Calculations on ordered Sn0.25Ge0.25Si0.5O2 [Pm, monoclinic] with DFT-PBEsol yield a me* of 0.33 m₀. Calculations on ordered Sc0.25In0.25Al0.125Ga0.375N [C2/m, monoclinic] with DFT-PBEsol yield a mean nearest-neighbour (NN) distance of aluminum for a coordination number of 6 of 2.093 Å and a mean nearest-neighbour (NN) distance of gallium for a coordination number of 6 of 2.146 Å. In the lab, ZnWO4 (P2/c) shows a volume of 11.07 Å³/atom (293 K, diffraction). With DFT-PBE, we obtain for ZnWO4 [P2/c] a mean atomic volume of 11.4 Å^3/atom. Calculations on W2MoN3 [Amm2, orthorhombic] (under +1% of biaxial strain in the (001) plane ({10-10} on the underlying hexagonal axes)) with DFT-PBEsol yield a mean density of states in a window of roughly ±0.4 eV centred on EF of 0.539 states/eV per atom. With DFT-HSE06, we obtain for ordered Ga0.4Al0.6As [Cm, monoclinic] a calculated Eg^dir of 1.913 eV. With DFT-r2SCAN, we obtain for a (100) surface slab of AlCu (about 9 Å thick, with Pt for the outermost Al) a WF of 4.49 eV. With DFT-PBE, we obtain for a lead substitutional on bismuth in β-Bi2Ti4O11 (1 in 4) a lattice parameter a of 14.90 Å, a cell length b of 3.792 Å, a c-axis lattice parameter of 10.31 Å, a doped-site bond distance d_avg, averaged over the 5 nearest neighbours of 2.453 Å and a per-atom volume change ΔV/V0 of 0.400 %. With DFT-PBEsol, we obtain for the (100) surface of WCoSi [Pnma] (9.0 Å film) an average nearest-neighbor distance of 2.327 Å, a slab thickness between the outermost nuclei of 8.698 Å and a closest atom–atom distance of 2.206 Å.